Q: What does rigid-ion Morse (force field) give for titanium orthosilicate (I-4m2, no. 119) (remark: without LO-TO splitting)?
A: The highest optical phonon frequency at Γ is 851 cm⁻¹.

Task: estimate the DFT (PBEsol) result for B2PSb (P-4m2, no. 115) (remark: without LO-TO splitting).
Answer: highest optical phonon frequency at Γ 704 cm⁻¹

Q: What does SevenNet-0+D3(BJ) (machine-learned potential) give for table salt (remark: without LO-TO splitting)?
A: The highest optical phonon frequency at Γ is 170 cm⁻¹.
Measurements on NaCl (Fm-3m) find a highest zone-centre phonon of 164 cm⁻¹ (film, far-infrared transmission).

Q: What does PET-OMAD-S (machine-learned potential) give for IrCu (P4/mmm, no. 123) (remark: without LO-TO splitting)?
A: The highest optical phonon frequency at Γ is 244 cm⁻¹.